PBE+D3(BJ) predicts that InGaPSb [R3m] has a volume of 27.5 Å³ per atom.
TPSS predicts that ordered InP₀.₅As₀.₅ [P4̄m2] (external pressure of 1 GPa) has a volume of 27.3 Å³ per atom.
DFT (PBE) gives YSbSe₃ [Immm] a volume of 27.5 Å³ per atom.
r2SCAN meta-GGA predicts that trigonal K₃NaCr₂O₈ has a volume of 15.7 Å³ per atom. Measurements on it find a volume of 15.97 Å³/atom (diffraction).
PBE+D3(BJ) predicts that calcium oxide (CaO₃) [Pmm2] has a volume of 11.0 Å³ per atom.
PBEsol+D3(BJ) predicts that ZnGeO₃ ilmenite has a volume of 9.9 Å³ per atom.
r2SCAN meta-GGA gives ordered PdSi₀.₂₅Ge₀.₇₅ [Pm] (external pressure of 20 GPa) a volume of 14.2 Å³ per atom.
DFT (PBE) gives TiW2NbO8 [Pmmm] a volume of 11.4 Å³ per atom.
DFT (PBE) gives sodium zinc niobium oxide (Na₂ZnNbO₄) [P6̄m2] a volume of 14.3 Å³ per atom.
r2SCAN meta-GGA predicts that ordered Sn₀.₂Ge₀.₁Si₀.₇ [R3m] (under biaxial strain of -3% in the (0001) plane) has a volume of 22.0 Å³ per atom.
DFT (PBE) predicts that ordered Hf₀.₅Zr₀.₅C [P4/mmm] has a volume of 12.8 Å³ per atom.
DFT (PBE) predicts that cubic Laves phase NaAu₂ has a volume of 21.2 Å³ per atom. In the lab, it shows a volume of 20.16 Å³/atom (diffraction).
DFT (PBEsol) predicts that hafnium zirconium titanium oxide (HfZrTi₂O₈) [C222] (under biaxial strain of +1.5% in the (001) plane) has a volume of 12.8 Å³ per atom.
DFT-LDA predicts that wurtzite LiCl has a volume of 19.1 Å³ per atom. In the lab, LiCl (Fm-3m) shows a volume of 17.00 Å³/atom (diffraction).
r2SCAN+D3(BJ) gives ordered SnS₀.₆Se₁.₄ [P3m1] (under biaxial strain of -3% in the (0001) plane) a volume of 24.3 Å³ per atom.
DFT (PBE) gives Ca₂TiGeN₄ [I4̄] (under biaxial strain of -2% in the (001) plane) a volume of 14.4 Å³ per atom.
DFT (PBEsol) gives AlGa₃SbP₃ [R3m] a volume of 22.1 Å³ per atom.
r2SCAN+D3(BJ) gives γ-GaSe [R3m] (+2% biaxial strain in the (0001) plane) a volume of 25.1 Å³ per atom. In the lab, unstrained GaSe (P63/mmc) shows a volume of 24.24 Å³/atom (diffraction).
DFT (PBE) gives CaGa2P2 [P63/mmc] (at 1 GPa) a volume of 21.1 Å³ per atom.
DFT (PBEsol) gives NaBrF₆ [R3̄] a volume of 13.5 Å³ per atom.
DFT (PBE) predicts that lithium zinc germanide (Li₂ZnGe) [F4̄3m] has a volume of 14.7 Å³ per atom. Experiment gives Li2ZnGe (F-43m) a volume of 14.28 Å³/atom (diffraction).
PET-MAD-S 1.6 (machine-learned potential) predicts that ordered In₀.₅Al₀.₅N [P6̄m2] (external pressure of 16 GPa) has a volume of 11.6 Å³ per atom.
vdW-DF-cx gives VMoI6 [P-31m] a volume of 34.0 Å³ per atom.
DFT (PBEsol) predicts that vanadium oxide (VO₂) [Fm3̄m] (external pressure of 6 GPa) has a volume of 8.5 Å³ per atom. As measured, VO2 (P21/c) at ambient pressure has a volume of 9.84 Å³/atom (diffraction).
DFT (PBEsol) predicts that pyrite-type RuSe₂ has a volume of 17.3 Å³ per atom. Measurements on it find a volume of 17.42 Å³/atom (diffraction).
EAM (force field) predicts that Ti₄AgCu₃ intermetallic [Amm2] (under biaxial strain of +1% in the (001) plane) (remark: doubtful: it relaxed to a cell whose proportions differ from the given one's by over 8%) has a volume of 15.7 Å³ per atom.
MACE-MPA-0 (machine-learned potential) gives potassium tantalum vanadium oxide (K₂TaVO₆) [Amm2] a volume of 12.9 Å³ per atom.
PET-OMat-S (machine-learned potential) predicts that ZrSi3C2Ge2 [R3m] (at 8 GPa) has a volume of 14.3 Å³ per atom.
PBE+D3 gives calcium tin oxide (Ca₂SnO₄) [Pbam] (uniaxial strain ∥ [001]: -1%) a volume of 13.3 Å³ per atom. When unstrained Ca2SnO4 (Pbam) is measured, the volume is 13.02 Å³/atom (diffraction).
DFT-LDA predicts that ordered BaI₀.₂₅Cl₁.₇₅ [Pm] has a volume of 28.2 Å³ per atom.
SevenNet-l3i5 (machine-learned potential) gives chromium manganese selenide (CrMnSe₂) [P4/mmm] a volume of 19.1 Å³ per atom.
SCAN predicts that CuAu-ordered Ga2AsP [P-4m2] has a volume of 21.6 Å³ per atom.